NbAlCr2Se6 [R3, rhombohedral], +1.5% (0001) biaxial strain
functional: DFT-PBEsol
V/N: 19.9 Å³ per atom

tetragonal perovskite NbKO3
functional: MACE-MPA-0 (machine-learned potential)
formation energy per atom: -2.60 eV atom⁻¹
measured: NbKO3 (orthorhombic perovskite, Amm2): formation enthalpy -1336 kJ/mol, or -2.769 eV/atom (powder, 298 K, oxide melt solution calorimetry with thermochemical cycle)